Simulation summary

compound, symmetry, system, method, remark, result, measured
rhombohedral Hg3MgSeTe3, R3m, -, HISS, -, calculated largest Eg near the Fermi energy 0.416 eV; calculated energy separation between the highest filled and lowest empty states 0.416 eV, -
monoclinic Pb3S3SeSn, Cm, "neutral selenium-on-tin antisite (next to 3 S and 3 Se), 48-site supercell", r²SCAN, -, calculated largest Eg near the Fermi energy 0.328 eV; calculated energy separation between the highest filled and lowest empty states 0.000 eV, -
orthorhombic HgK2Te2, Ibam, -, HSE06, -, calculated largest Eg near the Fermi energy 1.922 eV; calculated energy separation between the highest filled and lowest empty states 1.922 eV, -
KAuS3, C2/c, "neutral S vacancy (4-fold site), 30-atom cell", MS1, -, calculated largest Eg near the Fermi energy 1.872 eV; calculated energy separation between the highest filled and lowest empty states 1.872 eV, -
In2Ga3P3S3, Pm, "neutral S interstitial, 33-atom cell", r²SCAN, -, calculated largest Eg near the Fermi energy 1.675 eV; calculated energy separation between the highest filled and lowest empty states 1.675 eV, -
orthorhombic chromium antimony triselenide, Pnma, "tin replacing antimony, substitution level 1/8", HSE06, -, calculated largest Eg near the Fermi energy 0.945 eV; calculated energy separation between the highest filled and lowest empty states 0.088 eV; M_tot per cell 23 μ_B; largest local magnetic moment (spin contribution) 3.156 μ_B, "undoped CrSbSe3 (Pnma): band gap = 0.7 eV (polycrystal, resistivity against temperature)"
cubic Ca6Se8Zr, Fm-3m, "neutral hydrogen interstitial, 30-site supercell", HSE06, -, calculated largest Eg near the Fermi energy 2.534 eV; calculated energy separation between the highest filled and lowest empty states 0.000 eV, -
rhombohedral F6InLi2Na, R3, -, r²SCAN+D3(BJ), -, calculated largest Eg near the Fermi energy 6.170 eV; calculated energy separation between the highest filled and lowest empty states 6.170 eV, -
cubic LaLiPtSn, F-43m, "palladium replacing platinum, substitution level 1/8", CAM-B3LYP, -, calculated largest Eg near the Fermi energy 2.718 eV; calculated energy separation between the highest filled and lowest empty states 2.718 eV, -
triclinic Cd3Mg3Se4Te2, P1, "neutral vacancy on the tellurium sublattice (next to 2 Cd and 2 Mg), 24-site supercell", HSE06, -, calculated largest Eg near the Fermi energy 1.670 eV; calculated energy separation between the highest filled and lowest empty states 1.670 eV, -
trigonal Al5GaP6, P31m, -, rev-vdW-DF2, -, calculated largest Eg near the Fermi energy 1.710 eV; calculated energy separation between the highest filled and lowest empty states 1.710 eV, -
tetragonal germanium nitride, I41/amd, "zinc replacing germanium (4-fold site), substitution level 1/12", vdW-DF2, "doubtful: the moment doesn't fit the electron count, so bands are partly filled on this k-mesh", calculated largest Eg near the Fermi energy 0.633 eV; calculated energy separation between the highest filled and lowest empty states 0.000 eV, -
HNiOCl, Cm, "Sb substituting for Ni, 1 in 9", BEEF-vdW, -, calculated largest Eg near the Fermi energy 1.114 eV; calculated energy separation between the highest filled and lowest empty states 0.000 eV, -
trigonal ordered Hf0.8Zr0.2S2, P-3m1, "neutral zirconium interstitial, 60-site supercell", HSE06+D3(BJ), -, calculated largest Eg near the Fermi energy 0.550 eV; calculated energy separation between the highest filled and lowest empty states 0.000 eV, -
tetragonal CuPS3, P42/mnm, "antimony replacing phosphorus, substitution level 1/8", PBEsol, -, calculated largest Eg near the Fermi energy 0.348 eV; calculated energy separation between the highest filled and lowest empty states 0.348 eV, "undoped CuPS3 (P42/mnm): band gap = 2.2 eV (298 K, UV-vis diffuse reflectance)"
trigonal BiGeLiTe3, P3m1, "antimony replacing bismuth, substitution level 1/4", HSE06, -, calculated largest Eg near the Fermi energy 1.273 eV; calculated energy separation between the highest filled and lowest empty states 1.273 eV, -
tetragonal strontium orthostannate, P42/ncm, -, HSE06, -, calculated largest Eg near the Fermi energy 4.610 eV; calculated energy separation between the highest filled and lowest empty states 4.610 eV, "Sr2SnO4 (Cmce): optical gap = 4.6 eV (roughly, at an unstated temperature, by optical absorption)"
trigonal S2Se2SnTi, P-3m1, "neutral vacancy on the selenium sublattice, 54-site supercell", HSE06+D3(BJ), -, calculated largest Eg near the Fermi energy 0.609 eV; calculated energy separation between the highest filled and lowest empty states 0.026 eV; M_tot per cell 0.000 μ_B; largest local magnetic moment (spin contribution) 0.005 μ_B, -
brownmillerite dicalcium aluminate, -, "rhenium replacing aluminum (4-fold site), substitution level 1/8", DD-PBE0, -, calculated largest Eg near the Fermi energy 3.425 eV; calculated energy separation between the highest filled and lowest empty states 3.425 eV; M_tot per cell 2 μ_B; largest local magnetic moment (spin contribution) 0.961 μ_B, -
trigonal silicon carbide, P3m1, "sulfur replacing carbon (site 2 of 5), substitution level 1/20", r²SCAN, "doubtful: the cell, or its vacuum, may be too small for this result", calculated largest Eg near the Fermi energy 0.428 eV; calculated energy separation between the highest filled and lowest empty states 0.428 eV, undoped SiC (P63mc): band gap = 3.33 eV (optical)
InGa3Te3Se, P3m1, "As substituting for Se, 1 in 4", HSE06+D3(BJ), -, calculated largest Eg near the Fermi energy 0.626 eV; calculated energy separation between the highest filled and lowest empty states 0.000 eV, -
tetragonal K2Li2SSe, P4mm, "neutral vacancy on the potassium sublattice (14-fold site), 24-site supercell", HSE06, "doubtful: a hybrid seldom loses a moment, so this one has probably kept a false state from its start", calculated largest Eg near the Fermi energy 3.853 eV; calculated energy separation between the highest filled and lowest empty states 0.000 eV; M_tot per cell 0.000 μ_B; largest local magnetic moment (spin contribution) 0.000 μ_B, -
monoclinic CdHgTe4Zn2, Pm, "iodine replacing tellurium (next to 2 Cd, 1 Hg and 1 Zn), substitution level 1/16", LDA, -, calculated largest Eg near the Fermi energy 0.308 eV; calculated energy separation between the highest filled and lowest empty states 0.000 eV, -
cubic calcium fluoride, -, "bismuth replacing calcium, substitution level 1/16", r²SCAN+D4, -, calculated largest Eg near the Fermi energy 5.979 eV; calculated energy separation between the highest filled and lowest empty states 0.000 eV, undoped CaF2 (Fm-3m): band gap = 12.1 eV (bulk)
tetragonal Cd2GeSe4, I-4, "neutral cadmium-on-germanium antisite, 35-site supercell", DD-r²SCANH, "doubtful: the run may have ended in a false, metastable or unconverged electronic or spin state", calculated largest Eg near the Fermi energy 1.751 eV; calculated energy separation between the highest filled and lowest empty states 0.000 eV; M_tot per cell 0.250 μ_B; largest local magnetic moment (spin contribution) 0.034 μ_B, -
triclinic Ge7SSbSe6Te, P1, pair arrangement: intermediate, TM, -, calculated largest Eg near the Fermi energy 0.423 eV; calculated energy separation between the highest filled and lowest empty states 0.081 eV, -
monoclinic Ag3P11, Cm, "lead replacing phosphorus (site 5 of 7), substitution level 1/22", PBEsol, -, calculated largest Eg near the Fermi energy 0.491 eV; calculated energy separation between the highest filled and lowest empty states 0.000 eV, -
orthorhombic Ge4NiPt3Ti4, Amm2, "neutral vacancy on the germanium sublattice (next to 1 Ni, 3 Pt and 6 Ti), 24-site supercell", EV93, -, calculated largest Eg near the Fermi energy 0.220 eV; calculated energy separation between the highest filled and lowest empty states 0.000 eV, -
Zn2SiO4, I-42d, -, r²SCANh, -, calculated largest Eg near the Fermi energy 4.323 eV; calculated energy separation between the highest filled and lowest empty states 4.323 eV, "Zn2SiO4 (willemite, R-3): band gap = 5.4 eV"
triclinic Cs2PSe5, P-1, "neutral vacancy on the selenium sublattice (site 5 of 5), 32-site supercell", DD-PBE0, -, calculated largest Eg near the Fermi energy 2.613 eV; calculated energy separation between the highest filled and lowest empty states 2.613 eV, -
trigonal GaIn4N6Sc, P3, "neutral vacancy on the indium sublattice (site 1 of 2), 36-site supercell", PBEsol, doubtful, calculated largest Eg near the Fermi energy 0.368 eV, -
rhombohedral ordered Ge0.5625Si0.4375, R3m, -, revPBE0, -, calculated largest Eg near the Fermi energy 1.585 eV; calculated energy separation between the highest filled and lowest empty states 1.585 eV, -